According to HSE06, SrCu2Al3 [Cmcm] has a near-Fermi-level density of states (DOS, window half-width ≈ 0.4 eV) of 0.177 states/eV per atom.
At the PBEsol level, a slab model of the (100) surface of NiAu5 (~13 Å thick ({100} of the parent tetragonal lattice), outermost Au replaced by Cu) shows a near-Fermi-level density of states (DOS, window half-width ≈ 0.2 eV) of 0.536 states/eV per atom.
According to HSE06, monoclinic Sr4Bi2O [P21/m] has a computed max. energy gap near EF of 0.520 eV and a computed electronic gap between occupied and empty levels of 0.520 eV.
According to rVV10, rhombohedral MgS2C2O6F6 [R-3] (remark: doubtful) has a hole effective mass (harmonic mean over directions) of 7.070 m_e.
According to HSE06, Va_Sc^{×} (site 3 of 3) in monoclinic Sc5NO5 [C2/m] (33-atom supercell, referenced to the pure elements) (remark: doubtful: it includes the strain energy of another functional's geometry) has an energy of formation of 1.70 eV.
According to HSE06, Cu_Mg in trigonal BaMg2FeH8 [P-3m1] (substitution level 1/6) has a computed max. energy gap near EF of 1.664 eV, a computed electronic gap between occupied and empty levels of 1.231 eV, a M_tot per cell of 1 μB and a maximum local spin moment of 0.424 μB.
According to HSE06, the trigonal CsNaHgF6(11-20) surface [P312] (5.9 Å thick) (remark: doubtful: the cells may differ in a second way, such as a distortion that only some of them made, so their differences needn't come from the stated change) has a computed band gap of 0.19 eV.
At the BEEF-vdW level, the monoclinic Fe2Pd3Ni(1 0 0) surface [C2/m] (15.8 Å thick) shows a near-Fermi-level density of states (DOS, window half-width ≈ 0.2 eV) of 0.815 states/eV per atom, a spin polarisation near the Fermi level of -67.72 % and a maximum local spin moment of 3.212 μB.
According to BEEF-vdW, Bi_Ga in MAX-phase Ta2GaC (substitution level 1/8) has a near-Fermi-level density of states (DOS, window half-width ≈ 0.4 eV) of 0.401 states/eV per atom.
According to PBEsol, the (001) surface of La2CrO6 [C2/c] (12.0 Å film) has a computed band gap of 1.76 eV. Measurements on bulk La2CrO6 (C2/c) find a band gap of 2.39 eV (powder, diffuse reflectance absorption edge).
At the r2SCAN level, B_C in hexagonal Nb4AlSnC2 [P-6m2] (substitution level 1/8) shows a cell length a of 3.181 Å, a unit-cell parameter c of 13.93 Å, an average distance from the dopant site to its 6 nearest neighbors of 2.223 Å and an atomic volume change ΔΩ/Ω0 of 0.324 %.
According to PBEsol, Va_C^{×} (next to 6 Hf) in trigonal Hf5TaC2 [P3m1] (supercell size: 32 atoms) has a near-Fermi-level density of states (DOS, window half-width ≈ 0.4 eV) of 0.821 states/eV per atom.
According to GAM, RuIn2 [P4/mmm] has a near-Fermi-level density of states (DOS, window half-width ≈ 0.4 eV) of 0.535 states/eV per atom.
According to mBEEF, the tetragonal Hf2Pt2InSb(1 1 0) surface [I-42d] (6.7 Å thick) has an E_vac − EF of 4.41 eV.
At the WC level, the monoclinic ordered InCl0.6I0.4(1 0 0) surface [C2/m] (12.7 Å thick) (remark: doubtful: it includes the strain energy of another functional's geometry) shows a surface energy σ of 0.06 J m⁻².
At the r2SCAN+D3(BJ)-ATM level, the hexagonal Ti4InSbN2(11-20) surface [P-6m2] (7.9 Å thick) (remark: doubtful: it includes the strain energy of another functional's geometry) shows a surface energy σ of 1.76 J m⁻².
According to PBEsol, Sc2Mn2FeCo3C2 [Fmmm] has a calculated density of 6.912 g/cc, a ⟨dNN⟩ of 2.055 Å, a cell length a of 7.586 Å, a b-axis length of 7.590 Å, a unit-cell parameter c of 7.617 Å and a mean interatomic distance between cobalt and its 2 nearest neighbouring atoms of 1.898 Å.
According to PBEsol, Va_Mn^{×} in pyrochlore Mn2Sb2O7 (supercell size: 44 atoms) (remark: not the ground state) has a near-Fermi-level density of states (DOS, window half-width ≈ 0.4 eV) of 0.138 states/eV per atom, a spin polarisation near the Fermi level of 93.83 %, a M_tot per cell of 32.97 μB and a maximum local spin moment of 4.494 μB.
At the r2SCAN+SOC level, the tetragonal InAl8(0 0 1) surface [I4/mmm] (6.0 Å thick) shows an E_vac − EF of 4.53 eV.
According to HSE12s, tetragonal V7Sn [I4/mmm] has a near-Fermi-level density of states (DOS, window half-width ≈ 0.4 eV) of 0.774 states/eV per atom.
At the HSE06 level, O substituting for N (site 1 of 4) in GaAl2N3 [C2/m] (1 in 18) shows a substitutional energy of -0.05 eV.
According to PBEsol, the hexagonal ordered Hf0.5Zr0.5N(11-20) surface [P63/mmc] (6.3 Å thick) has a near-Fermi-level density of states (DOS, window half-width ≈ 0.2 eV) of 0.362 states/eV per atom.
At the r2SCAN+D4 level, the orthorhombic MgCd2SSe2(1 0 0) surface [Cmc21] (12.6 Å thick) shows a CBM depth below vacuum of 4.06 eV.
At the r2SCAN level, the orthorhombic ordered Sn0.4Ge0.6Se0.2Te0.8(1 0 0) surface [Imm2] (8.4 Å thick) shows a CBM depth below vacuum of 4.05 eV.